Simulation summary

Within r2SCAN meta-GGA, HfMn2Ge2 (I4/mmm) is found to have a volume of 15.4 Å³ per atom.

Within DFT (PBE), Cr1 V12 (I4/m) is found to have a formation energy of -0.01 eV per atom.

Within DFT (PBE), B4 Co3 Nb1 (P6<sub>3</sub>/m) is found to have a formation energy of -0.41 eV per atom.

Within r2SCAN meta-GGA, La3Au4InSn2 (P3m1) is found to have a magnetic moment of 0.00 μB per atom.

Within r2SCAN meta-GGA, Co (P-3m1) is found to have a density of 9.11 g/cm³, an energy above competing phases of 23 meV/atom, a cohesive energy of 4.71 eV/atom and a states at Fermi level of 0.81 per eV per atom. Experiment gives Co (P63/mmc) a cohesive energy of 4.43 eV per atom (sublimation energy). Experiment gives Co (hexagonal, P63/mmc) a density of 8.86 g/cm³ (single crystal, 298 K).

Within DFT (PBE), Ag2 In1 Lu2 (P4/mbm) is found to have a density of 9.78 g/cm³, an energy above competing phases of 12 meV/atom, a cohesive energy of 3.49 eV/atom and a states at Fermi level of 0.67 per eV per atom.

Within HSE06 hybrid DFT, Ge2 Li2 O5 (Ccc2) is found to have a calculated least direct gap of 5.48 eV.

Ge1 Li2 Sc1 (Fm-3m) was studied in DFT (PBE), where its calculated band gap equals 0.00 eV.

half-Heusler TiPdSn (F-43m) was studied in r²SCAN+rVV10, where its density equals 7.80 g/cm³, its energy above competing phases equals -83 meV/atom and its cohesive energy equals 4.92 eV/atom.

Within r²SCAN+U, Li2 Ni2 O7 Tc2 (C2/m) is found to have a calculated band gap of 1.54 eV.

Cu1 Mn2 O3 (Immm) was studied in r2SCAN meta-GGA, where its largest atomic moment equals 3.86 μB, its magnetisation equals 0.00 T, its size of the spin polarisation at Fermi level equals 0.0 % and its lead of parallel spins over the best other order equals -32 meV per magnetic atom.

Within PET-MAD, harmonic (on a structure that the potential relaxed and DFT didn't), As2O3 (Fdd2) is found to have a lowest optical phonon at Γ (negative if imaginary) by a learned potential of -8 cm⁻¹, a highest phonon at Γ without the LO shift by a learned potential of 813 cm⁻¹, a lowest phonon among the waves that double the cell (negative if imaginary) by a learned potential of -8 cm⁻¹, a most imaginary phonon (negative, or 0 if there is none) by a learned potential of -12 cm⁻¹ and a top of the phonon spectrum by a learned potential of 814 cm⁻¹. As measured, As2O3 (P21/c) has a highest zone-centre phonon of 814 cm⁻¹ (Raman).